Calculations on cubic Co4NiTi (F-43m) with PBEsol (remark: without LO-TO splitting) yield a highest-frequency Γ mode without LO–TO splitting of 420 cm^-1.
Calculations on rhombohedral F6HgPt (R-3) with PBEsol (remark: without LO-TO splitting) yield a highest-frequency Γ mode without LO–TO splitting of 575 cm^-1.
With PBEsol, we obtain for orthorhombic BPd2 (Pnnm) (remark: without LO-TO splitting) a highest-frequency Γ mode without LO–TO splitting of 591 cm^-1.
With PBEsol, we obtain for monoclinic GaGe2In2ScSe6 (C2) (remark: without LO-TO splitting) a highest-frequency Γ mode without LO–TO splitting of 214 cm^-1.
With PBEsol, we obtain for trigonal Bi2CeLi3 (P-3m1) (remark: without LO-TO splitting) a highest-frequency Γ mode without LO–TO splitting of 368 cm^-1.
With PBEsol, we obtain for Sc4PAsBi2 (P2/m) (at 1 GPa) (remark: without LO-TO splitting) a highest-frequency Γ mode without LO–TO splitting of 306 cm^-1.
With r²SCAN, we obtain for CsKBe2Br6 (Cm) (remark: without LO-TO splitting) a highest-frequency Γ mode without LO–TO splitting of 541 cm^-1.
Calculations on rhombohedral CdS2Te3Zn4 (R3m) with PBEsol (remark: without LO-TO splitting) yield a highest-frequency Γ mode without LO–TO splitting of 319 cm^-1.
With EAM (force field), we obtain for orthorhombic Al5Ti3 (Fmm2) (remark: doubtful: it relaxed to a cell whose proportions differ from the given one's by over 8%; without LO-TO splitting) a highest-frequency Γ mode without LO–TO splitting of 283 cm^-1.
Calculations on tetragonal Ga3N4Y (I-42m) with r²SCAN (remark: without LO-TO splitting) yield a highest-frequency Γ mode without LO–TO splitting of 645 cm^-1.
Calculations on tetragonal Ga3Os (P4_2/mnm) (at 3 GPa) with PBEsol (remark: without LO-TO splitting) yield a highest-frequency Γ mode without LO–TO splitting of 318 cm^-1.
With PET-OMat-S (machine-learned potential), we obtain for PtNi3 (R-3m) (remark: without LO-TO splitting) a highest-frequency Γ mode without LO–TO splitting of 280 cm^-1.
With SevenNet-l3i5 (machine-learned potential), we obtain for α-calcium fluoride (remark: without LO-TO splitting) a highest-frequency Γ mode without LO–TO splitting of 302 cm^-1. In the lab, it shows a highest zone-centre phonon of 320 cm⁻¹ (fluorite, Raman spectroscopy).
With PBEsol, we obtain for wurtzite cadmium oxide (P6_3mc) (remark: without LO-TO splitting) a highest-frequency Γ mode without LO–TO splitting of 433 cm^-1. Measurements on CdO (rocksalt, Fm-3m) find a highest zone-centre phonon of 262 cm⁻¹ (infrared measurements).
With sX-LDA, we obtain for PbCl4 (I-42m) (at 4.5 GPa) (remark: without LO-TO splitting) a highest-frequency Γ mode without LO–TO splitting of 372 cm^-1.
With r²SCAN, we obtain for orthorhombic Al3Ga2N5 (Imm2) (at 20 GPa) (remark: without LO-TO splitting) a highest-frequency Γ mode without LO–TO splitting of 866 cm^-1.
Calculations on orthorhombic CsLiS2 (Imm2) with SevenNet-0 (machine-learned potential) (remark: without LO-TO splitting) yield a highest-frequency Γ mode without LO–TO splitting of 503 cm^-1.
With r²SCAN, we obtain for RaSrSe2 (R-3m) (remark: without LO-TO splitting) a highest-frequency Γ mode without LO–TO splitting of 141 cm^-1.
Calculations on Mo2Pb3Sb (Fmm2) with LDA (remark: without LO-TO splitting) yield a highest-frequency Γ mode without LO–TO splitting of 195 cm^-1.
Calculations on orthorhombic O3Pb2Zn (Immm) with HSE06 (remark: without LO-TO splitting) yield a highest-frequency Γ mode without LO–TO splitting of 546 cm^-1.
Calculations on tetragonal AlCu2ScSe4 (I-42m) (+1% biaxial strain parallel to (001)) with r²SCAN (remark: without LO-TO splitting) yield a highest-frequency Γ mode without LO–TO splitting of 347 cm^-1.
With PBEsol, we obtain for rhombohedral rubidium niobate (R3m) (remark: without LO-TO splitting) a highest-frequency Γ mode without LO–TO splitting of 573 cm^-1.
Calculations on monoclinic Ag4Ba3Se6Sr (Cm) (-1.5% biaxial strain parallel to (100)) with r²SCAN (remark: without LO-TO splitting) yield a highest-frequency Γ mode without LO–TO splitting of 177 cm^-1.
With HSE06, we obtain for cubic AuCrZr2 (Fm-3m) (in the unit cell of Zr2MoAu) (remark: doubtful; without LO-TO splitting) a highest-frequency Γ mode without LO–TO splitting of 162 cm^-1.